Simulation summary

Compound; Symmetry; expt.; Method; Remark; Result
Cs2KIrBr6; Fm-3m; -; PBEsol; -; "direction-averaged optical dielectric constant 3.540; polarization-averaged long-wavelength refractive index 1.881; birefringence (n_e − n_o) 0.000"
scandium orthotantalate (ScTaO4); Cmmm; -; MACE-MPA-0 (machine-learned potential); -; bulk modulus B 187 GPa
MgAl2HfO6; R3; -; BLYP; doubtful; m_h* (harmonic average over directions) 2.454 m_0
Ba3Lu4O9; R32; Ba3Lu4O9 (R3): band gap 5.64 eV (powder, diffuse reflectance); HISS+SOC; -; calculated smallest direct gap 5.436 eV